First-principles data

CaAl2SiO6 [P2/c, No. 13] / r²SCAN shifted to the HSE06 gap / static refractive index n(0): 1.69 / electronic dielectric constant: 2.85 / refractive index at 589 nm: 1.70 / long-wavelength refractive-index anisotropy: 0.027 / double refraction for 589 nm light: 0.028 / Abbe value: 73 [measured: CaAl2SiO6 (clinopyroxene, C2/c): refractive index 1.735 (at 589 nm, greatest principal value)]
YAgCl4 [P2/m, No. 10] / r²SCAN+rVV10 shifted to the HSE06 gap / static refractive index n(0): 1.81 / electronic dielectric constant: 3.29 / refractive index at 589 nm: 1.85 / long-wavelength refractive-index anisotropy: 0.062 / double refraction for 589 nm light: 0.070 / Abbe value: 37
NdAuO3 [Pbcm, No. 57] / r²SCAN shifted to the HSE06 gap / static refractive index n(0): 2.24 / electronic dielectric constant: 5.01 / refractive index at 589 nm: 2.32 / long-wavelength refractive-index anisotropy: 0.297 / double refraction for 589 nm light: 0.347 / Abbe value: 20
SrGeO2S [Cmcm, No. 63] / r²SCAN shifted to the HSE06 gap / static refractive index n(0): 1.92 / electronic dielectric constant: 3.67 / refractive index at 589 nm: 1.96 / long-wavelength refractive-index anisotropy: 0.030 / double refraction for 589 nm light: 0.037 / Abbe value: 33
RuBrF3 [Cmmm] / r²SCAN+rVV10 shifted to the HSE06 gap / static refractive index n(0): 2.07 / electronic dielectric constant: 4.28 / refractive index at 589 nm: 2.20 / long-wavelength refractive-index anisotropy: 0.209 / double refraction for 589 nm light: 0.245 / direct absorption onset at α = 1 μm⁻¹: 2.78 eV
C13H12N2O2 [Cc, No. 9] / r²SCAN+rVV10 shifted to the HSE06 gap / static refractive index n(0): 1.78 / electronic dielectric constant: 3.16 / refractive index at 589 nm: 1.84 / long-wavelength refractive-index anisotropy: 0.157 / double refraction for 589 nm light: 0.195 / Abbe value: 17
NaGeSbO5 [C2/c] / r²SCAN shifted to the HSE06 gap / static refractive index n(0): 1.77 / electronic dielectric constant: 3.13 / refractive index at 589 nm: 1.80 / long-wavelength refractive-index anisotropy: 0.019 / double refraction for 589 nm light: 0.020 / Abbe value: 41
delafossite CuAlO2 [R-3m] / r²SCAN shifted to the HSE06 gap / static refractive index n(0): 2.14 / electronic dielectric constant: 4.59 / refractive index at 589 nm: 2.24 / long-wavelength refractive-index anisotropy: 0.281 / double refraction for 589 nm light: 0.367 / Abbe value: 15 [measured: electronic permittivity 3.6 (single crystal, along c, refractive index from interference fringes)]
K2P3 [Fddd, No. 70] / r²SCAN+rVV10 shifted to the HSE06 gap / static refractive index n(0): 2.50 / electronic dielectric constant: 6.24 / refractive index at 589 nm: 3.16 / long-wavelength refractive-index anisotropy: 0.727 / double refraction for 589 nm light: 1.625 / direct absorption onset at α = 1 μm⁻¹: 1.92 eV
Rb3HPo [Pm-3m, No. 221] / r²SCAN+rVV10 shifted to the HSE06 gap / static refractive index n(0): 2.03 / electronic dielectric constant: 4.12 / refractive index at 589 nm: 2.19 / Abbe value: 7.8 / direct absorption onset at α = 1 μm⁻¹: 2.92 eV / computed absorption onset energy minus bandgap: 0.02 eV
CsNaPtSb2 [Cmcm, No. 63] / r²SCAN+rVV10 shifted to the HSE06 gap / static refractive index n(0): 3.45 / electronic dielectric constant: 11.9 / refractive index at 589 nm: 3.58 / long-wavelength refractive-index anisotropy: 0.305 / double refraction for 589 nm light: 0.455 / direct absorption onset at α = 1 μm⁻¹: 1.44 eV
Ba2Ca2OSe2F2 [I4/mmm] / r²SCAN shifted to the HSE06 gap / static refractive index n(0): 1.99 / electronic dielectric constant: 3.95 / refractive index at 589 nm: 2.05 / long-wavelength refractive-index anisotropy: 0.040 / double refraction for 589 nm light: 0.045 / Abbe value: 23
MoSb4O12 [I4/mmm, No. 139] / r²SCAN+U shifted to the HSE06 gap / static refractive index n(0): 2.10 / electronic dielectric constant: 4.41 / refractive index at 589 nm: 2.19 / long-wavelength refractive-index anisotropy: 0.070 / double refraction for 589 nm light: 0.076 / direct absorption onset at α = 1 μm⁻¹: 2.90 eV
CuZn3W4O16 [P2, No. 3] / r²SCAN shifted to the HSE06 gap / static refractive index n(0): 2.14 / electronic dielectric constant: 4.57 / refractive index at 589 nm: 2.19 / long-wavelength refractive-index anisotropy: 0.142 / double refraction for 589 nm light: 0.153 / Abbe value: 32
NaMg2TiF8 [Cmmm, No. 65] / r²SCAN+U shifted to the HSE06 gap / static refractive index n(0): 1.42 / electronic dielectric constant: 2.03 / refractive index at 589 nm: 1.43 / long-wavelength refractive-index anisotropy: 0.029 / double refraction for 589 nm light: 0.030 / Abbe value: 83
NaC4N3 [P-1] / r²SCAN shifted to the HSE06 gap / static refractive index n(0): 1.67 / electronic dielectric constant: 2.80 / refractive index at 589 nm: 1.71 / long-wavelength refractive-index anisotropy: 0.409 / double refraction for 589 nm light: 0.446 / Abbe value: 28
Bi2WO6 [P42/mnm] / r²SCAN shifted to the HSE06 gap+SOC / static refractive index n(0): 2.70 / electronic dielectric constant: 7.28 / refractive index at 589 nm: 3.07 / long-wavelength refractive-index anisotropy: 0.372 / double refraction for 589 nm light: 0.587 / direct absorption onset at α = 1 μm⁻¹: 2.38 eV
Li3Mg2PuO6 [C2/m, No. 12] / r²SCAN shifted to the HSE06 gap / static refractive index n(0): 1.89 / electronic dielectric constant: 3.58 / refractive index at 589 nm: 1.93 / long-wavelength refractive-index anisotropy: 0.106 / double refraction for 589 nm light: 0.116 / Abbe value: 33
PbLa2Br8 [C2/m] / r²SCAN+rVV10 shifted to the HSE06 gap / static refractive index n(0): 2.08 / electronic dielectric constant: 4.31 / refractive index at 589 nm: 2.15 / long-wavelength refractive-index anisotropy: 0.134 / double refraction for 589 nm light: 0.160 / Abbe value: 19
RbAg2F3 [Pmmn, No. 59] / r²SCAN shifted to the HSE06 gap / static refractive index n(0): 1.70 / electronic dielectric constant: 2.88 / refractive index at 589 nm: 1.73 / long-wavelength refractive-index anisotropy: 0.032 / double refraction for 589 nm light: 0.045 / direct absorption onset at α = 1 μm⁻¹: 3.44 eV
TlErGeBr6 [P312, No. 149] / r²SCAN+rVV10 shifted to the HSE06 gap / static refractive index n(0): 2.07 / electronic dielectric constant: 4.29 / refractive index at 589 nm: 2.16 / long-wavelength refractive-index anisotropy: 0.030 / double refraction for 589 nm light: 0.038 / Abbe value: 16
Cu2GaAlTe4 [I-42m, No. 121] / r²SCAN+rVV10 shifted to the HSE06 gap / static refractive index n(0): 3.04 / electronic dielectric constant: 9.23 / refractive index at 589 nm: 3.54 / long-wavelength refractive-index anisotropy: 0.103 / double refraction for 589 nm light: 0.122 / direct absorption onset at α = 1 μm⁻¹: 1.25 eV
Rb3SiTe3 [C2/m, No. 12] / r²SCAN+rVV10 shifted to the HSE06 gap / static refractive index n(0): 2.18 / electronic dielectric constant: 4.74 / refractive index at 589 nm: 2.34 / long-wavelength refractive-index anisotropy: 0.102 / double refraction for 589 nm light: 0.122 / Abbe value: 8.2
LiScBr4 [P2/m, No. 10] / r²SCAN+rVV10 shifted to the HSE06 gap / static refractive index n(0): 1.95 / electronic dielectric constant: 3.81 / refractive index at 589 nm: 2.01 / long-wavelength refractive-index anisotropy: 0.090 / double refraction for 589 nm light: 0.108 / Abbe value: 21